Calculated properties

NbRe3Se6Te2 (P3m1) by rev-vdW-DF2 -> mean atomic volume 21.6 A^3/atom
Zr5Tl (P-62m) by PET-OMat-S (machine-learned potential) -> mean atomic volume 23.1 A^3/atom
MnPd8 (I4/mmm), spin polarization neglected by DFT (r2SCAN) -> mean atomic volume 14.5 A^3/atom
PdAu3Sb6 (P3m1) by DFT (r2SCAN) -> mean atomic volume 24.5 A^3/atom
In2PbCl2Br2 (C2/m), -2.4% biaxial strain in the (001) plane by r²SCAN+rVV10 -> mean atomic volume 32.7 A^3/atom
Sc3RuRh2Ga3 (P-62m) by DFT (PBEsol) -> mean atomic volume 16.1 A^3/atom
TiSn2S3Se3 (R3), -1% strain applied along the [11-20] axis by HSE06+D3 -> mean atomic volume 24.0 A^3/atom
TaO2 (P21/c) by DFT (PBEsol) -> mean atomic volume 11.5 A^3/atom [observed: TaO2 (I41/a): volume 11.31 Å³/atom (diffraction)]
Cd3Zn3Se5Te (P3m1) by DFT (r2SCAN) -> mean atomic volume 26.8 A^3/atom
WMoP2Sb2 (Cm), biaxial ε_∥ = +2.4%, (001) plane by DFT (PBEsol) -> mean atomic volume 18.1 A^3/atom
CrNb4 (C2/m) by hybrid DFT (HSE06) -> mean atomic volume 16.6 A^3/atom
InTe2 (Cmcm) by HSE06+D3(BJ) -> mean atomic volume 28.6 A^3/atom
La4Au3Pb (Pmm2) by hybrid DFT (HSE06) -> mean atomic volume 29.5 A^3/atom
Pt3ZrTeSe7 (P3m1), at 2 GPa by r²SCAN+D3(BJ) -> mean atomic volume 21.6 A^3/atom
CaFeOTe (P21/m), biaxial ε_∥ = -2%, (001) plane by DFT (r2SCAN) -> mean atomic volume 19.8 A^3/atom
Hf2S (P63/mmc) by r²SCAN-L -> mean atomic volume 19.3 A^3/atom